Calculated properties

## Al3O3(PO4) in No. 160
r2SCAN meta-GGA results
G: 96 GPa
modulus of elasticity: 246 GPa

## W2C in P-31m
r2SCAN meta-GGA results
G: 176 GPa
modulus of elasticity: 454 GPa
measured: Young's modulus = 444 GPa (polycrystal, extrapolated to zero porosity from the density dependence)

## C36 ZrFe2 in No. 194
r2SCAN meta-GGA results
G: 82 GPa
modulus of elasticity: 205 GPa
measured: ZrFe2 (Fd-3m): shear modulus = 73.9 GPa (polycrystal, sound velocities), Young's modulus = 186 GPa (polycrystal, sound velocities)

## La3Ni3Zn in No. 63
r2SCAN meta-GGA results
G: 8 GPa
modulus of elasticity: 22 GPa

## orthorhombic ErMnO3
r2SCAN+U results
G: 80 GPa
modulus of elasticity: 209 GPa

## ordered Sc0.125Al0.875N in No. 8
r2SCAN meta-GGA results
G: 109 GPa
modulus of elasticity: 276 GPa

## MnNi2In4 in No. 123
r2SCAN meta-GGA results
G: 44 GPa
modulus of elasticity: 114 GPa

## InSiP in Imm2
r2SCAN+rVV10 results
G: 43 GPa
modulus of elasticity: 108 GPa

## Y6Ga2N in No. 225
r2SCAN meta-GGA results
G: 44 GPa
modulus of elasticity: 107 GPa

## KPtIn6 in No. 123
r2SCAN meta-GGA results
G: 21 GPa
modulus of elasticity: 54 GPa

## α-Sr2CrO4 in No. 139
r2SCAN meta-GGA results
G: 84 GPa
modulus of elasticity: 212 GPa

## Nb2O2(Se2O5)(SeO3)2 in No. 1
r2SCAN+rVV10 results
G: 27 GPa
modulus of elasticity: 67 GPa

## La4Bi2Te in No. 139
r2SCAN+rVV10 results
G: 30 GPa
modulus of elasticity: 77 GPa

## Dy3AlS6 in No. 36
r2SCAN meta-GGA results
G: 34 GPa
modulus of elasticity: 88 GPa

## vacancy-ordered double perovskite Cs2WCl6 in Fm-3m
r2SCAN+rVV10 results
G: 6 GPa
modulus of elasticity: 17 GPa

## InGaO3 II
r2SCAN+rVV10 results
G: 83 GPa
modulus of elasticity: 219 GPa

## MgAlCrS4 in Imma
r2SCAN meta-GGA results
G: 39 GPa
modulus of elasticity: 101 GPa

## Sr3AlO in No. 221
r2SCAN meta-GGA results
G: 30 GPa
modulus of elasticity: 74 GPa

## Sc2AlSi2 in No. 127
r2SCAN meta-GGA results
G: 80.4 GPa
modulus of elasticity: 193 GPa

## SrCu3Ru4O12 in Im-3
r2SCAN meta-GGA results
G: 101 GPa
modulus of elasticity: 266 GPa

## In4Te3 in No. 58
DFT (PBEsol) results
G: 17 GPa
modulus of elasticity: 44 GPa

## LuTiSbO6 in No. 149
r2SCAN meta-GGA results
G: 83 GPa
modulus of elasticity: 215 GPa

## Na2Mg3Mo4O16 in No. 1
r2SCAN meta-GGA results
G: 28 GPa
modulus of elasticity: 73 GPa

## BaY2Te4 in No. 62
r2SCAN+rVV10 results
G: 23 GPa
modulus of elasticity: 58 GPa

## RbAlSiO4 in Pna21
r2SCAN meta-GGA results
G: 31 GPa
modulus of elasticity: 76 GPa

## Ba2GaGeN in No. 11
r2SCAN+rVV10 results
G: 26 GPa
modulus of elasticity: 65 GPa

## Ca3AlSb3 in No. 62
r2SCAN meta-GGA results
G: 27 GPa
modulus of elasticity: 65 GPa
measured: shear modulus = 24.6 GPa (polycrystal, 300 K, ultrasonic sound velocities)

## YPt2Au3 in No. 189
r2SCAN meta-GGA results
G: 41 GPa
modulus of elasticity: 111 GPa

## Hf3PtN in No. 63
r2SCAN meta-GGA results
G: 100 GPa
modulus of elasticity: 257 GPa

## Fe8Co2Ga in C2/m
r2SCAN meta-GGA results
G: 88 GPa
modulus of elasticity: 225 GPa

## ordered Hf0.75Ti0.25N in No. 166
r2SCAN meta-GGA results
G: 175 GPa
modulus of elasticity: 433 GPa

## Sc4SbTe4 in No. 12
r2SCAN+rVV10 results
G: 35 GPa
modulus of elasticity: 86 GPa